When RbCl in P63/mmc is calculated with MS2, the volume is 44.8 Å³ per atom. In experiments on RbCl (Fm-3m), the volume is 35.63 Å³/atom (diffraction). When 10H-zinc(II) sulfide (under 3 GPa pressure) is calculated with PBE+D4, the calculated smallest direct gap is 2.205 eV. As measured, ZnS (sphalerite, F-43m) at ambient pressure has a band gap of 3.6 eV (at Γ). When delafossite AgTaN2 is calculated with DFT (PBE), the volume is 13.7 Å³ per atom. When Cd7S5Se2 in R3m (+2% axial strain in the [1-100] direction) is calculated with DFT (PBEsol), the harmonic average of the effective mass of holes over crystal directions is 0.267 m_0, the E_strain is 1.443 meV/atom and the tension-positive uniaxial stress is 0.994 GPa. We ran rev-vdW-DF2 on NbWMo2Se8 in Pmm2 (+3% (010) biaxial strain, out-of-plane dimension fixed) (remark: doubtful) and found that its N(E) within ~0.4 eV of EF is 0.279 states/eV per atom. When Ag5CuSn2 in Pmm2 is calculated with PBE+D3, the N(E) within ~0.2 eV of EF is 0.286 states/eV per atom. We ran DFT (PBEsol) on BiSbSe4 in Cmmm and found that its crystallographic density Dx is 6.014 g/cm3, its average nearest-neighbor distance ⟨dNN⟩ is 2.736 angstrom, its lattice parameter along the a axis is 9.077 angstrom, its cell parameter along the b axis is 9.136 angstrom, its lattice parameter c is 4.306 angstrom and its ⟨d⟩ from the Sb site to its 6 NNs is 2.728 angstrom. We ran DFT (PBE) on t-hafnium dioxide (+3% (110) biaxial strain) and found that its calculated energy gap is 4.54 eV. When unstrained HfO2 (amorphous) is measured, the band gap is 5.7 eV (electron energy loss spectroscopy). When YSc5N6 in P-3m1 is calculated with DFT (PBEsol), the calculated energy gap is 0.00 eV. We ran DFT (PBE) on Fe5Ge2Si in Pbam and found that its magnetic moment per atom is 0.64 μB per atom. We ran DFT (PBEsol) on Si3GeSn2 in Cm (-1.5% axial strain in the [001] direction) and found that its maximum distance from Sn to its first-shell neighbors is 2.748 angstrom and its average Poisson strain is 0.367 %. When aluminium tantalate in P-4m2 is calculated with DFT (PBE), the volume is 10.1 Å³ per atom. In the lab, AlTaO4 (C2/m) shows a volume of 11.73 Å³/atom (diffraction). We ran DFT (PBEsol) on a two-dimensional crystal of W2MoTe2SSe3 (biaxial in-plane strain ε = -1.5%) and found that its calculated energy gap is 1.41 eV. When Bi8Se3Te in P3m1 is calculated with GFN1-xTB (tight binding) (remark: doubtful: it relaxed to a cell whose proportions differ from the given one's by over 8%; without LO-TO splitting), the maximum zone-center phonon frequency (no LO-TO splitting) is 175 cm^-1. We ran MACE-MPA-0 (machine-learned potential) on Cu3FeSb2 in P4mm (remark: without LO-TO splitting) and found that its maximum zone-center phonon frequency (no LO-TO splitting) is 179 cm^-1. We ran DFT (PBE) on wurtzite aluminium phosphide in P6_3mc (+2% (0001) biaxial strain) and found that its E_strain is 9.343 meV/atom and its direction-averaged in-plane stress σip (positive for tension) is 3.420 GPa.